BEEF-vdW gives PPt3Sr (space group #107) a mean atomic volume of 19 Å³ per atom.

mBEEF gives gray tin (Sn) (-1% biaxial strain in the (110) plane) a mean atomic volume of 35 Å³ per atom. As measured, unstrained Sn (Fd-3m) has a volume of 34.19 Å³/atom (diffraction).

r²SCAN predicts that PV3 (space group #223) (remark: doubtful: the average over energy may be far from the value at the Fermi level itself, and can even change the other way) has a density of states within about 0.2 eV of the Fermi energy of 0.591 states/eV per atom.

GGA-PBEsol gives Ga2Se2SrTe2 (space group #66) a lowest ω_opt(Γ) (< 0 if imaginary) of 35.87 cm⁻¹.

r²SCAN gives ZnSnF6 (space group R-3) a lowest ω_opt(Γ) (< 0 if imaginary) of 121.4 cm⁻¹.

PBE0-1/3+SOC gives Ba2CaCl6 (space group #189) a second-order elastic constant C33 of 58.14 GPa, a second-order elastic constant C44 of 20.28 GPa, a Voigt-Reuss-Hill Poisson ratio ν_VRH of 0.315, a v_L (polycrystal) of 4.098 km/s, an isotropic aggregate V_S of 2.129 km/s and a Debye temperature Θ_D from the average sound velocity of 237.2 K.

r²SCAN gives Ba2LuO6P (space group #225) a lowest ω_opt(Γ) (< 0 if imaginary) of 139.8 cm⁻¹, a ⟨ε_∞⟩ of 4.162, an orientationally averaged refractive index in the long-wavelength limit of 2.040 and an optical birefringence (extraordinary minus ordinary) of 0.000.

GGA-PBEsol predicts that CdHg2S2Se (space group #5) (remark: without LO-TO splitting) has a maximum zone-center phonon frequency (no LO-TO splitting) of 321 cm⁻¹.

r²SCAN gives ordered Mg0.25Cd0.25Zn0.5Te0.5Se0.5 (space group #5) a formation enthalpy of -0.8 eV per atom.

GGA-PBEsol gives Au2CrO2 (space group #164) (+0.5% biaxial strain in the (0001) plane) a lowest ω_opt(Γ) (< 0 if imaginary) of 26.07 cm⁻¹.

GGA-PBEsol gives ordered AlAs0.2Sb0.8 (space group #82) (remark: doubtful) an electron effective mass m* of 0.35 m_e.

r²SCAN gives CsFH (space group #12) (-1.5% uniaxial strain along [100]) a lowest ω_opt(Γ) (< 0 if imaginary) of 33.36 cm⁻¹, a ⟨ε_∞⟩ of 2.073 and an orientationally averaged refractive index in the long-wavelength limit of 1.440.

LDA gives Be3Zn5S5Se3 (space group P3m1) a mean atomic volume of 18 Å³ per atom.

r²SCAN+SOC predicts that C4HfNb2Ta (space group #10) has a calculated band gap E_g of 0.0 eV.

mBEEF gives L12 FePt3 (space group #221) (+1.5% uniaxial strain along [110]) (remark: not the ground state) a density of states within about 0.2 eV of the Fermi energy of 0.838 states/eV per atom, a mean Fermi speed of 4.082 10⁵ m/s, a spin polarization around the Fermi energy of -21.42 %, a maximum local spin moment of 3.497 Bohr magnetons, an E_strain of 2.346 meV/atom and a uniaxial stress (tension positive) of 3.396 GPa. In the lab, unstrained FePt3 (Pm-3m) shows an ordered moment of 3.3 μB (for Fe, neutron diffraction).

WC gives Al2CO (space group #166) a calculated minimum vertical band gap of 0.552 eV.

HISS+SOC gives CdCu2S4Ti (space group #121) a calculated minimum vertical band gap of 2.372 eV.

MACE-MPA-0 (machine-learned potential) predicts that Cd2PbS3 (space group #44) (+1.5% uniaxial strain along [001]) has a mean atomic volume of 29 Å³ per atom.

PET-MAD-S 1.6 (machine-learned potential) predicts that GaNbO4 (space group P2/c) has a G_Hill of 76.33 GPa, an E_VRH of 203.4 GPa, a ΔE (vs. C2/m phase) of -13.69 meV/atom, a Voigt-Reuss-Hill Poisson ratio ν_VRH of 0.333, a v_L (polycrystal) of 7.169 km/s and an isotropic aggregate V_S of 3.590 km/s.

r²SCAN-L gives Nb2Ni2GeSi (space group P4mm) a density of states within about 0.2 eV of the Fermi energy of 0.834 states/eV per atom.

GGA-PBEsol predicts that O6SnTa2 (space group #15) has a mean atomic volume of 13 Å³ per atom. In the lab, O6SnTa2 (Cc) shows a volume of 12.85 Å³/atom (diffraction).

r²SCAN gives MoNV (space group #157) a phonon-induced electrical resistivity parallel to the basal plane at 300 K of 72.74 μΩ-cm, a c-axis electron-phonon resistivity at 300 K of 54.24 μΩ-cm, an e-ph coupling constant of 0.932 and a conduction-electron mean free path at 300 K of 1.796 nm.

MACE-MPA-0 (machine-learned potential) gives MgNb2S6 (space group #12) (remark: doubtful: it relaxed to a cell whose proportions differ from the given one's by over 8%; without LO-TO splitting) a maximum zone-center phonon frequency (no LO-TO splitting) of 456 cm⁻¹.

GGA-PBEsol gives AsB5P3Sb (space group #160) a lowest ω_opt(Γ) (< 0 if imaginary) of 92.65 cm⁻¹ and a 300 K lattice thermal conductivity (LTC) transverse to the c axis of 209.0 W/mK.

r²SCAN gives CsGaHN (space group #156) an ε_s of 11.

rVV10 gives Br3Y (space group #12) a formation enthalpy of -2.2 eV per atom. In experiments on Br3Y (R-3), the formation enthalpy is -2.191 eV/atom (298 K, solution calorimetry in 4 N HX).

vdW-DF3-opt1 predicts that Cl6NaRb2Tl (space group #148) has a formation enthalpy of -1.7 eV per atom.

r²SCAN predicts that ReTi2V9 (space group #65) (+2% biaxial strain in the (010) plane) has a longest V–neighbour distance in the first coordination sphere of 3.252 Å and a strain along the (010) plane normal of -2.676 %.

r²SCAN+SOC gives MgTa3 (space group #123) (on the lattice of Ta3In) a density of states within about 0.2 eV of the Fermi energy of 0.803 states/eV per atom and a mean Fermi speed of 3.543 10⁵ m/s.

PET-OMat-S (machine-learned potential) gives As5BIn4 (space group #160) a second-order elastic constant C44 of 24.55 GPa, a Voigt-Reuss-Hill Poisson ratio ν_VRH of 0.319, a Vickers hardness (empirical model) of 3.331 GPa, a v_L (polycrystal) of 3.965 km/s, an isotropic aggregate V_S of 2.043 km/s and a Debye temperature Θ_D from the average sound velocity of 228.3 K.

r²SCAN predicts that MgS3Zn2 (space group #156) (+0.5% biaxial strain in the (0001) plane) has a calculated band gap E_g of 2.9 eV.

r²SCAN gives C6Hf2Ta3W (space group #164) a density of states within about 0.4 eV of the Fermi energy of 0.291 states/eV per atom.